First-principles data

orthorhombic TaNbW2Mo2 in Amm2, no. 38, uniaxial [010] strain of -2% / PET-OMAD-S (machine-learned potential) / volume: 16.0 Å^3/atom
tetragonal Sr2ZrTiO6 in I4/m, no. 87, uniaxial [001] strain of -0.5% / r2SCAN (remark: without LO-TO splitting) / ω_max(Γ): 825 1/cm
trigonal Ti2CrN3 in P-3m1, no. 164 / LDA (VWN) / D(E) averaged from about 0.2 eV below to about 0.2 eV above EF: 0.525 states/eV per atom / DOS spin polarization near EF: 19.45 % / largest on-site spin moment: 1.782 μB
monoclinic In8P3As5 in Pm, no. 6, Pm configuration, 46% heteroatomic pairs / MACE-MPA-0 (machine-learned potential) / volume: 28.5 Å^3/atom
rutile MgF2 / PW91 / computed energy band gap: 6.86 eV; vs lab value: band gap 12.0 eV
orthorhombic PtNiGe2 in Pmn21, no. 31, uniaxial [001] strain of +3% / PBE / cell parameter a: 3.623 Å / lattice constant b: 5.518 Å / c lattice constant: 6.245 Å / crystal density: 10.62 g/cm³ / mean NN distance: 2.460 Å / shortest Ge–X distance (X in the first shell): 2.444 Å
antifluorite Li2Te in Fm-3m, at 1 GPa / RPBE / volume: 23.1 Å^3/atom; vs lab value: Li2Te (Fm-3m) at ambient pressure: volume 22.93 Å³/atom (diffraction)
tetragonal SnBi2Te4 in I-4m2, no. 119 / AM05 / volume: 34.5 Å^3/atom
ZrSnGeSi3N8 in R3m, +1.2% uniaxial strain along [0001] / r2SCAN / hole effective mass mh* harmonically averaged over directions: 0.435 m_0 / strain energy per atom: 1.459 meV per atom / stress along the uniaxial loading direction (positive for tension): 3.948 GPa
cubic Ba2AgSb in Fm-3m, no. 225 / r2SCAN / volume: 36.4 Å^3/atom
rhombohedral InGaAs2 in R-3m, no. 166 / TPSS / D(E) averaged from about 0.2 eV below to about 0.2 eV above EF: 0.574 states/eV per atom / ⟨vF⟩: 7.458 10⁵ m/s
orthorhombic Ti2TaMoSi4 in Pmm2, no. 25 / MS2 / E_form: -0.30 eV per atom